## MgY$_4$O$_4$S$_3$ [R$\bar{3}$m]
r2SCAN results
magnetic moment: 0.00 Bohr magnetons per atom

## AlLiRb$_2$F$_6$ [Fm$\bar{3}$m]
PBE results
calculated VBM–CBM gap: 7.24 eV

## Ga$_7$Li$_2$ [R3m]
r2SCAN results
K$_0$: 55 GPa

## cesium hexafluoroscandate [Fm$\bar{3}$m]
PBE results
formation energy from the elements: -3.27 eV atom⁻¹

## thallium(I) oxide [P$\bar{3}$m1]
vdW-DF-cx results
exfoliation energy: 21.6 meV/Å²

## PdGdSb [P6$_3$mc]
r2SCAN results
exothermicity of the O$_2$ uptake reaction: 8.76 eV per molecule
first-step gravimetric O$_2$ capacity: 6.2 %

## spinel zinc manganite
r2SCAN+rVV10 results
magnetic moment: 0.00 Bohr magnetons per atom

## rhodium vanadate [P2$_1$]
r2SCAN results
magnetic moment: 0.00 Bohr magnetons per atom

## Ti$_2$AcNaO$_6$ [Fm$\bar{3}$m]
r2SCAN results
K$_0$: 196 GPa

## BiPbTlF$_6$ [P$\bar{3}$]
r2SCAN results
magnetic moment: 0.00 Bohr magnetons per atom

## CrMnRb$_2$O$_4$ [I$\bar{4}$]
PBE results
magnetic moment: 0.38 Bohr magnetons per atom

## NiMnThGe$_2$ [I$\bar{4}$m2]
r2SCAN results
maximum atomic magnetic moment μ$_{max}$: 3.52 Bohr magnetons
volume magnetization μ$_{0M}$: 0.53 T
absolute spin polarisation at the Fermi level: 39 %
energy advantage of parallel spin alignment over the best alternative arrangement: 91.1 meV per magnetic atom

## CdAgI$_3$ [Cc]
LDA results
ρ: 5.74 g cm⁻³

## LiBH4 [P42/nmc]
r2SCAN+D4 results
formation energy from the elements: -0.35 eV atom⁻¹
observed: LiBH4 (Pnma): formation enthalpy = -45.6 kcal/mol (298 K)

## PtTi [Pnma]
r2SCAN results
ρ: 12.50 g cm⁻³
energy above the convex hull of competing phases: -57 meV/atom
D(E$_F$): 0.56 per eV per atom

## calcium scandate [Fd$\bar{3}$m]
r2SCAN+U results
formation energy from the elements: -3.75 eV atom⁻¹

## BiCuO3 [R3c]
r2SCAN linear response, mean field results
T_N^MFA (linear response): 782 K

## YLa$_3$Te$_6$ [R$\bar{3}$c]
r2SCAN+D4 results
magnetic moment: 0.00 Bohr magnetons per atom

## Mo$_2$N$_2$ICl$_5$ [P$\bar{1}$]
r2SCAN+D4 results
magnetic moment: 0.00 Bohr magnetons per atom

## B2O3 [Fdd2]
AFQMC on cohesion (with the RPA's size correction) results
cohesive energy from auxiliary-field quantum Monte Carlo: 6.57 eV atom⁻¹
relative correlation contribution to the cohesive energy: 25 %
observed: B2O3 (phase not stated): cohesive energy = 754.43 kcal/mol, or 6.5431 eV per atom (single crystal, atomization enthalpy at 298.15 K)

## ReLaC$_2$ [Cmcm]
r2SCAN results
magnetic moment: 0.00 Bohr magnetons per atom

## BaCuGe [P63/mmc]
r2SCAN results
mean atomic volume: 26.0 Å³ per atom

## K$_2$Mn$_2$S$_3$O$_{12}$ [P2$_1$3]
r2SCAN+U+rVV10 results
mean atomic volume: 13.4 Å³ per atom
observed: volume = 13.59 Å³/atom (diffraction)

## Ba3Pb5O12 [R3]
r2SCAN results
ρ: 8.69 g cm⁻³
energy of cohesion: 4.41 eV atom⁻¹

## Be$_{12}$Ni$_2$C$_3$ [I4/mmm]
r2SCAN results
magnetic moment: 0.00 Bohr magnetons per atom

## Mg$_2$SrAs$_2$ [P$\bar{3}$m1]
HSEsol results
magnetic moment: 0.00 Bohr magnetons per atom

## AuNa$_3$Te [P4/nmm]
r2SCAN results
mean atomic volume: 27.9 Å³ per atom

## CoK$_2$H$_5$ [I4mm]
r2SCAN results
formation energy from the elements: -0.14 eV atom⁻¹

## Fe$_5$Li$_2$S$_8$ [P$\bar{4}$]
r2SCAN+rVV10 results
mean atomic volume: 19.7 Å³ per atom

## orthorhombic gallium(III) selenide
r2SCAN+rVV10 results
mean atomic volume: 24.6 Å³ per atom
observed: Ga2Se3 (Cc): volume = 24.56 Å³/atom (diffraction)

## Mn$_5$P$_2$Te$_2$ [P$\bar{3}$m1]
HSE06 results
ρ: 5.26 g cm⁻³

## CoNa₂P [P4/nmm]
r2SCAN results
calculated VBM–CBM gap: 0.00 eV